NiPdCu4Si2 (space group No. 65) was studied in DFT-PBEsol, where its atomic volume equals 11.8 A^3/atom. Within r2SCAN+rVV10, ordered Sn0.5Ge0.5Te (space group No. 26) is found to have an atomic volume of 30.3 A^3/atom. ZrTiGe2Te2 (space group P4mm) was studied in SOGGA, where its atomic volume equals 19.6 A^3/atom. MgCu3O4 (space group No. 221) was studied in MACE-MPA-0 (machine-learned potential), where its atomic volume equals 9.5 A^3/atom. ζ-Fe2N-type CV2 was studied in DFT-PBEsol, where its atomic volume equals 10.6 A^3/atom. As measured, CV2 (Pbcn) has a volume of 10.99 Å³/atom (diffraction). AlSnO3 (space group P-31m) was studied in r2SCAN+D3(BJ)-ATM, where its atomic volume equals 13.7 A^3/atom. Within MACE-MPA-0 (machine-learned potential), K3MoSe4 (space group No. 217) is found to have an atomic volume of 33.2 A^3/atom. Sc2TeSe (space group P63/mmc) was studied in DFT (r2SCAN), where its atomic volume equals 22.6 A^3/atom. BaCaMn2O5 (space group P4/mmm) was studied in DFT (r2SCAN) (remark: not the ground state), where its atomic volume equals 12.6 A^3/atom. Within DFT-PBEsol, NdRu2P2 (space group I4/mmm) (remark: not the ground state) is found to have an atomic volume of 16.1 A^3/atom. Ti3Ge (space group No. 63) was studied in DFT (r2SCAN), where its atomic volume equals 16.0 A^3/atom. PtNiAuGa (space group No. 99) was studied in hybrid DFT (HSE06), where its atomic volume equals 14.2 A^3/atom.